Formula, Symmetry, System, Theory, Remark, Result, expt.
Sc₂LuAlO₆, R3, -, r2SCAN meta-GGA, -, theoretical band gap 4.97 eV, -
beta-Si₃N₄, -, "uniaxially strained by +2% along [11̄00], zero transverse strain", GGA-PBE, doubtful, energy relative to the unstrained structure 5.139 meV/atom, -
rutile-type SiO₂, -, -, r2SCAN meta-GGA, -, theoretical band gap 6.51 eV, "optical gap 8.75 eV (single crystal, 290 K, optical absorption threshold)"
CuH₄GaO₄, P2/m, -, PBE+D3(BJ), -, Cu-site bond length averaged over the 6 nearest neighbours 2.266 Å, -
TlTi₅Se₈, C2/m, -, DFT-LDA, -, theoretical band gap 0.00 eV, -
MnZn3, P4/mmm, +0.8% biaxial strain in the (001) plane, SevenNet-0 (machine-learned potential), -, volume 13.9 Å³/atom, unstrained MnZn3 (Pm-3m): volume 14.38 Å³/atom (diffraction)
TaMo2S3Se3, P3m1, -, PBE+D3(BJ), -, E_form -0.89 eV/atom, -
FeCo₂, C2/m, +3% equibiaxial strain in (001), GGA-PBEsol, -, N(E) within ~0.2 eV of E_F 1.095 states/eV per atom; spin polarization P close to the Fermi level -66.14 %; largest on-site spin moment 2.495 μB; energy relative to the unstrained structure 14.36 meV/atom; mean in-plane stress σ_∥ (positive = tensile) 6.156 GPa, -
rhombohedral GeTe, -, -1.2% uniaxial deformation along [0001], GGA-PBE, -, volume 28.7 Å³/atom, unstrained GeTe (Fm-3m): volume 26.81 Å³/atom (diffraction)
Hf2P3I3, Pm, -1% biaxial strain in the (001) plane, PBE+D3(BJ), -, volume 28.6 Å³/atom, -
CsPbClBr₂, P4/mmm, pressurized to 0.5 GPa, PET-OMAD-S (machine-learned potential), -, volume 37.9 Å³/atom, -
Mo₂S₃Se, Pmn2₁, -, MACE-MPA-0+D3(BJ) (machine-learned potential), -, energy difference ΔE with respect to the Pmm2 ordered configuration 0.483 meV/atom, -
ZrSnS₃Se, P3m1, -1.5% uniaxial deformation along [11̄00], PBE+D3(BJ), -, "energy relative to the unstrained structure 1.935 meV/atom; σ (uniaxial, tension positive) -1.785 GPa", -
TaNbC₂, P4/mmm, +2% equibiaxial strain in (110), GGA-PBEsol, -, a-axis lattice constant 3.168 Å; lattice parameter c 4.523 Å; density 10.90 g/cm³; mean nearest-neighbor separation 2.209 Å; shortest bond length from C to its first coordination sphere 2.209 Å; longest center-to-vertex distance in the C coordination polyhedron 2.270 Å, -
SnSiO₄, F4̄3m, -, PBEsol+U, -, volume 22.4 Å³/atom, -
NbWMo₂Se₈, Pmm2, -, GFN1-xTB (tight binding), -, volume 18.9 Å³/atom, -